According to PBEsol, tetragonal ZrSnSe4 (No. 115) has a DOS within ~0.2 eV of E_F of 0.205 states/eV per atom.
According to PBEsol, spinel FeCr2S4 (Fd-3m) (remark: not the ground state) has a highest spin moment of any atom of 3.030 μ_B. When it is measured, the ordered moment is 3.69 μB (for Fe, at 4 K, by neutron diffraction, on a powder).